compound	space group	system	theory	remark	result	experimental value
monoclinic Y₆InBN₈	C2/m	-	DFT-LDA	-	average B-site bond length (6 nearest neighbors) 2.590 Å	-
SnSi4C3Ge2	R3m	at 1.5 GPa	DFT (PBEsol)	-	cell volume per atom 15.0 Å^3/atom	-
rhombohedral Bi₂RuFeO₆	R3	ε_[0001] = +3.6%, uniaxial	r2SCAN meta-GGA	-	near-Fermi-level density of states (DOS, window half-width ≈ 0.2 eV) 0.588 states/eV per atom; near-E_F spin polarization 4.95 %; largest local spin magnetic moment μ_spin 3.923 Bohr magnetons	-
hexagonal NaNbS₂	P6₃/mmc	-	rVV10	-	cell volume per atom 18.2 Å^3/atom	volume 17.81 Å³/atom (diffraction)
monoclinic Mn₄Ir₃RhSi₄	Pm	-2.4% strain along [010], no Poisson relaxation	DFT (PBE)	-	total magnetic moment per atom 1.14 μ_B/atom	-
rhombohedral RbYS₂	R3̄m	-	r2SCAN meta-GGA	-	cell volume per atom 27.4 Å^3/atom	volume 26.95 Å³/atom (302 K, diffraction)
tetragonal BaMn₂Bi₂	I4/mmm	-	SCAN	not the ground state	total magnetic moment per atom 1.75 μ_B/atom	-
Cd2SSe	P4/mmm	-	DFT (PBE)	-	cell volume per atom 22.2 Å^3/atom	-
tetragonal GaSn	I4̄m2	-	DFT (PBE)	-	calculated band gap E_g 0.00 eV	-
rhombohedral cadmium hafnate	R3c	-	DFT (PBEsol)	-	Hill shear modulus 74.50 GPa; Hill-averaged Young's modulus 196.8 GPa; elastic modulus C11 313.4 GPa; elastic modulus C12 158.4 GPa; elastic modulus C13 130.1 GPa	-
tetragonal tungsten trisulphide	P4/mbm	-	PBE+D3(BJ)	-	ΔE (vs. P4/nmm phase) -91.02 meV/atom	-
Ni2PI	Cm	+3.6% biaxial strain in the (001) plane	DFT (PBE)	-	near-Fermi-level density of states (DOS, window half-width ≈ 0.2 eV) 0.700 states/eV per atom; ΔE vs. the undeformed cell 24.06 meV/atom; average of the two in-plane principal stresses (tension taken as positive) 5.601 GPa	-
3C-carborundum	-	-	r2SCAN+D4	-	calculated band gap E_g 1.71 eV	band gap 2.42 eV (cubic)
WC-type HfS	P-6m2	-	r2SCAN meta-GGA	-	min. optical phonon freq. at Γ (imag. as negative) 301.5 cm⁻¹	-
orthorhombic SnSiO₄	C222₁	-	PW91	-	conduction-band effective mass 0.67 m0	-
HfNb2N3	P2/m	-	SCAN	doubtful: it includes the strain energy of another functional's geometry	enthalpy of formation -1.34 eV per atom	-
rhombohedral bismuth oxytelluride	R3m	-	rev-vdW-DF2	-	cell volume per atom 21.5 Å^3/atom	-
HfZr	P-6m2	-	DFT (PBEsol)	-	near-Fermi-level density of states (DOS, window half-width ≈ 0.2 eV) 0.902 states/eV per atom; average Fermi velocity 3.057 10⁵ m/s	-
CoPtCu6	P-6m2	+1.5% biaxial strain in the (0001) plane	MACE-MPA-0 (machine-learned potential)	-	cell volume per atom 12.7 Å^3/atom	-
hexagonal NbMoS₂Se₂	P6̄m2	-	rev-vdW-DF2	-	near-Fermi-level density of states (DOS, window half-width ≈ 0.2 eV) 0.565 states/eV per atom	-
CuAlTe2	R-3m	-	optB88-vdW	doubtful: it includes the strain energy of another functional's geometry	enthalpy of formation -0.18 eV per atom	-
rhombohedral GaAlPAs	R3m	biaxially strained by +1% in the (112̄0) plane	DFT (PBEsol)	doubtful	static dielectric constant 12.8	-
B2 AuZn	-	-	DFT (PBEsol)	-	cell volume per atom 15.3 Å^3/atom	volume 15.58 Å³/atom (diffraction)
orthorhombic TaNbO₅	Pmn2₁	-	HSE06@PBE	-	calculated min. direct gap 4.672 eV	-
zinc-blende cadmium(II) telluride	-	ε_[111] = -3%, uniaxial	Stillinger-Weber (force field)	without LO-TO splitting	highest Γ-point phonon frequency 172 cm⁻¹	unstrained CdTe (F-43m): highest zone-centre phonon 141 cm⁻¹ (Raman scattering)
cubic germanium(IV) nitride	I4̄3d	biaxially strained by +0.75% in the (111) plane	DFT (PBE)	-	conduction-band effective mass 0.21 m0	-
ε-titanium dihydride	I4/mmm	biaxially strained by +0.8% in the (001) plane	r2SCAN meta-GGA	-	near-Fermi-level density of states (DOS, window half-width ≈ 0.2 eV) 0.290 states/eV per atom; average Fermi velocity 3.091 10⁵ m/s; ΔE vs. the undeformed cell 0.422 meV/atom; average of the two in-plane principal stresses (tension taken as positive) 1.727 GPa	-
orthorhombic titanium monosilicide	Cmmm	-	DFT (PBE)	-	bulk modulus B 130 GPa	-
rhombohedral Sc₃InN₄	R3̄m	-4.5% strain along [0001], no Poisson relaxation	DFT (PBEsol)	-	average distance from each atom to its closest neighbor 2.214 Å; minimum first-shell distance around N 2.194 Å; maximum first-shell N–neighbour separation r_max 2.269 Å	-
trigonal WSiC₂	P3m1	-	MACE-MPA-0 (machine-learned potential)	-	min. optical phonon freq. at Γ (imag. as negative) 12.09 cm⁻¹	-
WCSe	-	isolated sheet, in-plane ε_xx = ε_yy = +0.75%	DFT (PBEsol)	-	near-Fermi-level density of states (DOS, window half-width ≈ 0.2 eV) 0.300 states/eV per atom; ΔE vs. the undeformed cell 1.220 meV/atom; average in-plane stress (tensile positive) 1.455 N/m	-
trigonal InScO₃	P3m1	-	r2SCAN meta-GGA	doubtful	hole effective mass (harmonic mean over directions) 1.316 m0	-